First-principles data

- Heusler SnPd$_2$Sc (space group Fm$\bar{3}$m), +2% strain applied along the [001] axis: HSE06 average DOS within approximately ±0.2 eV of the Fermi level 0.362 states/eV per atom, average v$_F$ 6.518 10⁵ m/s
- orthorhombic Zn$_2$LiNaK$_2$Se$_4$ (space group C222): TASK calculated direct band gap 3.189 eV
- orthorhombic ordered Nb$_{0.5}$Ta$_{1.5}$Si (space group Fmm2), at the lattice parameters of HfTa$_3$Si$_2$: PBEsol room-temperature resistivity 44.3 μΩ·cm
- La2Ni3Ge (space group R-3m): PBEsol C$_{33}$ 160.5 GPa, C$_{44}$ 11.53 GPa, Poisson's ratio (Hill) 0.395, isotropic aggregate V$_P$ 4.100 km s⁻¹, polycrystalline transverse sound velocity 1.706 km s⁻¹, Debye temperature Θ$_D$ from the average sound velocity 224.1 K
- orthorhombic AlB$_3$P$_2$Sb$_2$ (space group Cmm2): LDA average DOS within approximately ±0.2 eV of the Fermi level 0.030 states/eV per atom, polycrystalline shear modulus in the Voigt-Reuss-Hill approximation 76.52 GPa, Young's modulus E in the Hill approximation 185.8 GPa, Poisson's ratio (Hill) 0.214, empirically predicted hardness H$_V$ 11.55 GPa, isotropic aggregate V$_P$ 6.752 km s⁻¹
- tetragonal ordered Cd$_{0.5}$Hg$_{0.5}$S (space group P$\bar{4}$m2), at p = 8 GPa: LDA (remark: without LO-TO splitting) highest phonon wavenumber at q = 0 (without LO–TO splitting) 333 cm⁻¹
- hexagonal Al$_3$PdRh$_2$Zr$_3$ (space group P$\bar{6}$2m): SevenNet-l3i5 (machine-learned potential) formation enthalpy -0.84 eV atom⁻¹
- rock-salt indium arsenide, -4.5% [110] uniaxial strain, lateral dimensions fixed: LDA calculated E$_g$ 0.00 eV; vs measured: unstrained InAs (F-43m): band gap = 0.36 eV
- NbPtAg4 (space group F-43m), on the lattice of NbPtCu4: PET-OMat-S (machine-learned potential) (remark: without LO-TO splitting) highest phonon wavenumber at q = 0 (without LO–TO splitting) 531 cm⁻¹
- Pb2AlNbO6 (space group P4/mmm): PBEsol formation enthalpy -2.20 eV atom⁻¹
- Al4NAs2P (space group P3m1): SCAN+rVV10 average volume per atom 18.7 Å³ per atom
- orthorhombic Al$_5$InP$_6$ (space group C222): PBEsol (remark: without LO-TO splitting) highest phonon wavenumber at q = 0 (without LO–TO splitting) 442 cm⁻¹
- rhombohedral TaLi$_3$S$_3$Te (space group R3m): PBEsol C$_{13}$ 8.25 GPa, C$_{33}$ 14.32 GPa, C$_{44}$ 9.65 GPa, Poisson's ratio (Hill) 0.266, isotropic aggregate V$_P$ 2.473 km s⁻¹, polycrystalline transverse sound velocity 1.395 km s⁻¹
- tetragonal LiBSnO$_4$ (space group I$\bar{4}$): HSE06 formation enthalpy -2.07 eV atom⁻¹
- tetragonal PdTa (space group P4/nmm), +1.6% strain applied along the [100] axis: PBEsol softest optical mode frequency at q = 0 (negative if unstable) 132.1 cm⁻¹
- trigonal Cd$_3$BeTe$_4$ (space group P3m1): PBEsol average volume per atom 31.1 Å³ per atom